{"compound": "BaSr2Mg", "space_group": "#99", "method": "MACE-MPA-0 (machine-learned potential)", "atomic volume [Å3/atom]": 48}
{"compound": "In2SbAs", "space_group": "#8", "method": "DFT-PBEsol", "atomic volume [Å3/atom]": 31}
{"compound": "Ni2BC", "space_group": "Amm2", "system": "3 + 3 superlattice", "method": "DFT-PBEsol", "atomic volume [Å3/atom]": 8}
{"compound": "LaNb2Si2C", "space_group": "#123", "method": "DFT-PBEsol", "atomic volume [Å3/atom]": 17}
{"compound": "scheelite-type BaWO4", "method": "PET-OMat-S (machine-learned potential)", "atomic volume [Å3/atom]": 18}
{"compound": "ZrTaNbN", "space_group": "#99", "system": "1 + 1 superlattice", "method": "LAK", "atomic volume [Å3/atom]": 16}
{"compound": "HfInN2", "space_group": "P4/mmm", "system": "1 + 1 superlattice", "method": "DFT-PBEsol", "atomic volume [Å3/atom]": 12}
{"compound": "CdTiAlGa", "space_group": "Pmmm", "system": "1 + 1 superlattice", "method": "mBEEF", "atomic volume [Å3/atom]": 17}
{"compound": "ZrNi2Si2", "space_group": "I4/mmm", "method": "SevenNet-l3i5 (machine-learned potential)", "atomic volume [Å3/atom]": 14, "experiment": "volume = 13.61 Å³/atom (diffraction)"}
{"compound": "HgCu2SbSe4", "space_group": "#121", "method": "DFT-r2SCAN", "atomic volume [Å3/atom]": 25}
{"compound": "Mg2ZnCdSSe3", "space_group": "#8", "system": "2 + 2 superlattice", "method": "DFT-HSE06", "atomic volume [Å3/atom]": 25}
{"compound": "β-HgS", "space_group": "#216", "method": "CHGNet 0.3.0 (machine-learned potential)", "atomic volume [Å3/atom]": 27, "experiment": "volume = 25.05 Å³/atom (diffraction)"}
{"compound": "Sr2SiGeO6", "space_group": "#51", "system": "2 + 2 superlattice", "method": "SevenNet-l3i5 (machine-learned potential)", "atomic volume [Å3/atom]": 11}
{"compound": "TaNbFe2Ni4", "space_group": "#123", "system": "1 + 1 superlattice", "method": "DFT-PBEsol", "atomic volume [Å3/atom]": 12}
{"compound": "HfPd2Cu", "space_group": "P4/mmm", "method": "DFT-PBEsol", "atomic volume [Å3/atom]": 15}
{"compound": "RuC", "space_group": "#187", "method": "DFT-PBEsol", "atomic volume [Å3/atom]": 10}
{"compound": "Ge2AsP", "space_group": "Aem2", "system": "2 + 2 superlattice", "method": "PET-OMat-S (machine-learned potential)", "atomic volume [Å3/atom]": 20}
{"compound": "Au2InSn", "space_group": "#164", "system": "2 + 2 superlattice", "method": "DFT-PBEsol", "atomic volume [Å3/atom]": 22}
{"compound": "wurtzite MgO", "space_group": "#186", "method": "DFT (LDA)", "atomic volume [Å3/atom]": 12, "experiment": "MgO (Fm-3m): volume = 9.33 Å³/atom (diffraction)"}
{"compound": "HfTaCr4", "space_group": "F-43m", "method": "DFT-HSE06", "atomic volume [Å3/atom]": 14}
{"compound": "PuIr3B2", "space_group": "#191", "method": "DFT-PBEsol", "atomic volume [Å3/atom]": 13}
{"compound": "Hf2Cu2SnSiP2", "space_group": "#115", "method": "PET-MAD-S 1.6 (machine-learned potential)", "atomic volume [Å3/atom]": 16}
{"compound": "Zr6Si2BC", "space_group": "#38", "system": "2 + 2 superlattice", "method": "DFT-r2SCAN", "atomic volume [Å3/atom]": 18}